r2SCAN gives Nb2 O3 [C2/c, no. 15] a total magnetic moment per atom of 0.0 μB per atom.

r2SCAN predicts that Al4 B1 Co2 Mn2 [P4/mmm, no. 123] has a total magnetic moment per atom of 0.5 μB per atom.

r2SCAN gives Pd1 Si6 [P3m1, no. 156] a calculated density of 3.40 g cm⁻³, an energy above the convex hull of competing phases of 37 meV/atom, a cohesive energy of 4.70 eV per atom and a DOS at EF of 0.13 per eV per atom.

r2SCAN+U+rVV10 gives Mn(NH2)2 [P42/nmc] a shear modulus of 15 GPa and a Young's modulus of elasticity of 37 GPa.

r2SCAN+rVV10 predicts that the As1 Sb3 Th3(02-21) surface [R3c, no. 161] (remark: may be polar) has a specific surface energy of 1.1 J/m2.

r2SCAN gives Ra2BiAlO6 [Fm-3m] a calculated density of 9.27 g cm⁻³, an energy above the convex hull of competing phases of 87 meV/atom and a cohesive energy of 4.91 eV per atom.

r2SCAN+rVV10 predicts that C1 N4 Ni2 Zr1 [Pmm2, no. 25] (remark: the magnetic order is undecided) has a total magnetic moment per atom of 0.0 μB per atom.

r2SCAN predicts that Ca2 Ge2 O8 [P1, no. 1] has a heat of formation of -2.0 eV per atom.

r2SCAN+rVV10 gives Fe1 Sc2 Te4 [P2/m, no. 10] a heat of formation of -1.0 eV per atom.

HSE06 gives Ba1 Be2 N2 [I4/mcm, no. 140] a computed lowest direct bandgap of 2.38 eV.

r2SCAN gives RhSF [C2/m] a heat of formation of -1.2 eV per atom.

r2SCAN gives ordered Hf0.75Ti0.25C [Pm-3m, no. 221] a B0 of 245 GPa.

r2SCAN+U gives Ag1 F5 Fe1 [P-1, no. 2] a stabilisation energy of spiral magnetic order with respect to the lowest-energy collinear order of 0.0 meV per magnetic atom, a spin-spiral rotation angle per unit length of 0 ° per nm, a spin-spiral turn angle between the closest neighbors that turn, measured from collinear alignment of 0.00 deg and a portion of the energy cost of twisting the magnetic order offset by frustrated couplings of 5 %.

r2SCAN+rVV10 gives As [P-3m1, no. 164] a total magnetic moment per atom of 0.0 μB per atom.

r2SCAN predicts that Dy2 Eu3 Si3 [Pnma, no. 62] has a heat of formation of -0.6 eV per atom.

r2SCAN+rVV10 gives Co2Al2S5 [C2] a V/N of 20 A^3/atom.

HSEsol predicts that Bi1 Cs3 In1 Li1 Sn2 [P212121, no. 19] has a total magnetic moment per atom of 0.0 μB per atom.

r2SCAN+rVV10 predicts that As2 Cr1 Sn1 Sr1 [Pbcm, no. 57] has a total magnetic moment per atom of 0.0 μB per atom.

r2SCAN predicts that Be1 Ge1 Sr1 [P63/mmc, no. 194] has a calculated density of 4.25 g cm⁻³, an energy above the convex hull of competing phases of 30 meV/atom, a cohesive energy of 3.61 eV per atom and a DOS at EF of 0.20 per eV per atom.

r2SCAN gives M'-type GdTaO4 a V/N of 13 A^3/atom. Experiment gives it a volume of 12.61 Å³/atom (diffraction).

r2SCAN gives Fe7 Ge1 Nb4 [P-3m1, no. 164] a total magnetic moment per atom of 0.0 μB per atom.

r2SCAN predicts that Ge1 W2 [I4/mcm, no. 140] has a V/N of 15 A^3/atom.

r2SCAN gives Hf2 O5 Sr1 [Cmmm, no. 65] a V/N of 14 A^3/atom.

r2SCAN predicts that SrHfSnS5 [P21/c] has a calculated density of 4.03 g cm⁻³, an energy above the convex hull of competing phases of 130 meV/atom and a cohesive energy of 4.64 eV per atom.

r2SCAN gives B28C3 [P1] a shear modulus of 208 GPa and a Young's modulus of elasticity of 483 GPa.

r2SCAN+U predicts that PtTiF4 [Cmcm] has a heat of formation of -2.9 eV per atom.

r2SCAN+U gives GaAl3O6 [P321] a V/N of 9 A^3/atom.

r2SCAN+U predicts that Ge1 O5 Ti2 [P4/nmm, no. 129] has a V/N of 16 A^3/atom.

r2SCAN predicts that SrTa3O4 [P4mm] has a total magnetic moment per atom of 0.0 μB per atom.

r2SCAN predicts that Ca5 Ni3 O12 Y1 [C2, no. 5] has a heat of formation of -2.4 eV per atom.

r2SCAN predicts that Cu3 Ni3 Te1 [C2/m, no. 12] has a calculated density of 8.40 g cm⁻³, an energy above the convex hull of competing phases of 27 meV/atom, a cohesive energy of 4.02 eV per atom and a DOS at EF of 0.66 per eV per atom.

r2SCAN gives B3 Ni1 [P21, no. 4] a heat of formation of 0.0 eV per atom.